LiH2PO4 (Pna21): theory against experiment

Volume
- lab: 10.29 Å³/atom (diffraction)
- calculated, r²SCAN: 10.19 Å³/atom
- calculated, the RPA on the volume (on r2SCAN's orbitals): 10.19 Å³/atom
- calculated, r2SCAN+rVV10: 9.79 Å³/atom

Density
- lab: 2.03 g/cm³
- calculated, r²SCAN: 2.12 g/cm³
- calculated, r2SCAN+rVV10: 2.17 g/cm³

Formation energy
- lab: -1586.6 kJ/mol, or -2.0555 eV/atom (formation enthalpy, 298 K)
- calculated, r²SCAN: -1.957 eV/atom
- calculated, r2SCAN+rVV10: -1.984 eV/atom